Calculated properties

| crystal | symmetry | system | functional | remark | result | measured |
|---|---|---|---|---|---|---|
| NaYAs2O7 | C2 | - | GGA-PBEsol | - | mean electronic dielectric constant ε∞ 3.126; n∞ (orientational average) 1.768 | - |
| Ag2ZnCl4 | I-4 | - | GGA-PBEsol | - | mean electronic dielectric constant ε∞ 3.592; n∞ (orientational average) 1.895; birefringence Δn (ne − no) -0.028 | - |
| SnSe | I4/m | - | GGA-PBEsol | doubtful | mean electronic dielectric constant ε∞ 11.27; n∞ (orientational average) 3.357 | SnSe (Pnma): electronic permittivity = 18 (single crystal, along b, 295 K, far-infrared reflectance), refractive index = 3.595 (extrapolated to infinite wavelength) |
| Mg2Zn2TeS3 | Cm | - | GGA-PBEsol | doubtful | mean electronic dielectric constant ε∞ 5.688; n∞ (orientational average) 2.385 | - |
| KLiO | Cmce | +2.25% shear deformation between [100] and [010] | PBEsol+D3(BJ) | - | mean electronic dielectric constant ε∞ 3.095; n∞ (orientational average) 1.759 | - |
| RbKAuAs | Ama2 | at 6 GPa | r²SCAN | doubtful | mean electronic dielectric constant ε∞ 7.534; n∞ (orientational average) 2.745 | - |
| BaSrLuAsO6 | F-43m | - | r²SCAN | - | mean electronic dielectric constant ε∞ 4.043; n∞ (orientational average) 2.011; birefringence Δn (ne − no) 0.000 | - |
| Hf2ZrS6 | Cm | - | r²SCAN | - | mean electronic dielectric constant ε∞ 8.665; n∞ (orientational average) 2.944 | - |